{"compound": "ZrBr4", "space_group": "P2/c", "system": "+3% biaxial strain in the (001) plane", "method": "optB86b-vdW", "remark": "doubtful: the k-points may have missed a band edge, or a crossing of bands", "mean electron mass [m_e]": 3.19}
{"compound": "In", "space_group": "I4/mmm", "method": "DFT-PBE", "volume [Å³/atom]": 27, "measured": "volume = 26.02 Å³/atom (diffraction)"}
{"compound": "Cd4 Mg1 S6 Zn1", "space_group": "P3m1", "method": "DFT-PBEsol", "elastic Debye temperature [K]": 243.1}
{"compound": "Ag3 Ni1", "space_group": "P4/mmm", "system": "uniaxial [110] strain of -1.5%", "method": "DFT (LDA)", "remark": "without LO-TO splitting", "top optical phonon [cm-1]": 234}
{"compound": "MoGeSi", "space_group": "P4/mmm", "system": "-0.75% biaxial strain in the (001) plane", "method": "MACE-MPA-0 (machine-learned potential)", "volume [Å³/atom]": 14}
{"compound": "MnFeNi2", "space_group": "Pmmm", "system": "+2.4% biaxial strain in the (001) plane, other dimensions held", "method": "DFT-PBEsol", "remark": "not the ground state", "theoretical band gap [eV]": 0.0}
{"compound": "Ti2 W3", "space_group": "C2/m", "method": "DFT-PBEsol", "density of states within about 0.2 eV of the Fermi level [states/eV per atom]": 1.102}
{"compound": "alpha-Al2O3", "method": "SevenNet-0 (machine-learned potential)", "volume [Å³/atom]": 9, "measured": "volume = 8.50 Å³/atom (diffraction)"}